According to r²SCAN+rVV10, a mercury substitutional on indium in orthorhombic Ag6 In1 Sn1 in #25 (1 in 4) has a density of states within about 0.4 eV of the Fermi energy of 0.279 states/eV per atom.
According to DFT-r2SCAN, NbW3Se8 in Pmm2 has a density of states within about 0.4 eV of the Fermi energy of 0.265 states/eV per atom.
According to PBE+D3(BJ), a (112̄0) slab of wurtzite CuCl in #186 (3.8 Å film) has an electron affinity χ of 3.24 eV.
At the DFT-PBEsol level, orthorhombic ordered Sr₀.₅Ca₁.₅AsH in #69 shows a formation energy referenced to the P4/mmm phases of Sr₂AsH and Ca₂AsH of 15.01 meV/atom.
According to DFT-PBEsol, a neutral silicon-site vacancy (next to 4 Co) in orthorhombic Co3 Ni1 Si8 in #65 (24-atom cell) has a density of states within about 0.4 eV of the Fermi energy of 0.355 states/eV per atom.
According to DFT-PBE, a neutral lithium-on-gallium antisite defect in cubic Ag2 Ga1 Li1 in #225 (32-atom cell) has a density of states within about 0.4 eV of the Fermi energy of 0.265 states/eV per atom.
According to DFT-PBEsol, a (010) slab of monoclinic Be1 S1 Te1 Zn1 in #8 (5.8 Å film) has a surface formation energy of 0.40 J/m^2.
At the TPSS level, a neutral lead-site vacancy in rhombohedral Mg5 Pb1 in #155 (24-atom cell, Mg-rich) (remark: doubtful: it includes the strain energy of another functional's geometry) shows an energy of formation of 0.85 eV.
At the DFT-PBE level, monoclinic N2 O2 W1 Zr1 in #7 (remark: doubtful) shows a directionally averaged hole effective mass (harmonic mean) of 1.600 mₑ.
At the DFT-PBEsol level, TaW3Si8 in Cmmm shows an average volume per atom of 13.7 Å^3/atom.
According to DFT (LDA), neutral interstitial oxygen in monoclinic ordered Sn₀.₅Si₀.₅O₂ in #7 (24-atom cell) has a computed largest eigenvalue gap in the neighborhood of the Fermi level of 2.052 eV and a computed energy gap between occupied and unoccupied states of 2.052 eV.
At the SevenNet-l3i5 (machine-learned potential) level, a sulfur substitutional on oxygen in orthorhombic Cs1 O1 in #71 (1 in 16) shows an energy of substitution of -0.10 eV.
According to DFT-PBEsol, a (101̄0) slab of O1 Zn1 (11.2 Å film) has a VBM depth below vacuum of 5.86 eV. Measurements on the (10-10) surface of O1 Zn1 (P63mc) find an ionisation energy of 8 eV ((10-10) face).
At the DFT-r2SCAN level, NaBiS2 in R-3m shows a computed minimum direct band gap of 1.978 eV. In experiments on NaBiS2 (alloy, Fm-3m), the band gap is 1.4 eV (nanostructure, optical absorption).
According to DFT-r2SCAN, the (010) surface of CaZn3O4 in Amm2 (11.8 Å film) has a VBM depth below vacuum of 5.44 eV.
According to DFT-PBE, O substituting for N (next to 3 Mo and 3 Nb) in NbMo3C2N2 in P3m1 (under +1.2% of biaxial strain in the (0001) plane, 1 in 8) has a density of states within about 0.4 eV of the Fermi energy of 0.332 states/eV per atom.
According to DFT-PBEsol, a 2D form of Ge1 H1 Sn1 has a computed E_gap of 0.00 eV.
At the MACE-MPA-0+D3(BJ) (machine-learned potential) level, a (112̄0) slab of rhombohedral ordered Al₀.₇₅In₀.₂₅As₀.₂₅Sb₀.₇₅ in #160 (13.0 Å film) shows a surface formation energy of 0.89 J/m^2.
According to DFT-PBEsol, a (110) slab of tetragonal Al2 Ni1 Rh1 in #123 (6.2 Å film) has a density of states within about 0.2 eV of the Fermi energy of 0.511 states/eV per atom.
According to DFT-HSE06, a silicon substitutional on antimony (next to 6 Se) in a sheet of Sb2 Se2 Te1 (under -1.6% of biaxial strain in its plane, 7.14% Si) (remark: doubtful: differences from other cells or methods may come from unequal k-meshes, smearings or other settings) has an electron affinity χ of 4.82 eV.
According to DFT-PBE, a (112̄0) slab of trigonal Al2 In1 P3 in #156 (6.0 Å film) has a computed minimum direct band gap of 0.672 eV.
According to DFT-r2SCAN, O substituting for N (next to 2 Hf and 4 Zr) in Hf4ZrN5 in I4/mmm (20% O) has a density of states within about 0.4 eV of the Fermi energy of 0.318 states/eV per atom.
At the DFT-HSE06 level, monoclinic Cl1 Cu1 Te2 in #14 shows a computed E_gap of 1.21 eV. As measured, Cl1 Cu1 Te2 (P21/c) has an optical gap of 1.2 eV (single crystal, 298 K, spectral reflectance).
According to PBE+D3, the (110) surface of chalcopyrite CuInSe2 in I-42d (8.3 Å film) has a VBM depth below vacuum of 5.02 eV. When CuInSe2 (I-42d) is measured, the ionisation energy is 5.65 eV (single crystal, (011) face, photoelectron spectroscopy).
According to GLLB-SC, a (110) slab of cubic Ru1 Te1 Ti1 in #216 (6.4 Å film) has a computed E_gap of 0.33 eV.
At the DFT-r2SCAN level, monoclinic S4 Se2 Sn3 Te2 Ti1 in #12 shows an average volume per atom of 26.4 Å^3/atom.
At the DFT-HSE06 level, a (010) slab of monoclinic Cu₂GeS₃ in #9 (16.7 Å film) shows a computed E_gap of 1.41 eV. Experimentally, bulk Cu2GeS3 (Cc) has a band gap of 1.59 eV (exciton photoluminescence).
At the DFT-r2SCAN level, a (001) slab of orthorhombic Hf2 Mg1 O5 in #63 (5.2 Å film) shows an electron affinity χ of 1.86 eV.
At the PET-MAD-S 1.6 (machine-learned potential) level, hexagonal Mo1 N2 Zr1 in #187 shows an average volume per atom of 10.8 Å^3/atom.
According to DFT (LDA), TiNbRu2 in P4/mmm has a density of states within about 0.2 eV of the Fermi energy of 0.808 states/eV per atom and a mean Fermi velocity ⟨v_F⟩ of 3.363 10⁵ m/s.
At the DFT-r2SCAN level, hexagonal ordered W₀.₂₅Mo₀.₇₅S₂ in #187 shows a computed largest eigenvalue gap in the neighborhood of the Fermi level of 0.896 eV and a computed energy gap between occupied and unoccupied states of 0.896 eV.
According to DFT-PBEsol, a neutral silicon-on-iridium antisite defect in monoclinic Ir1 Pt1 Si2 in #11 (32-atom cell) has a mean outward relaxation of the nearest neighbours around the defect of -0.006 Å and a maximum change in position of a host atom of 0.222 Å.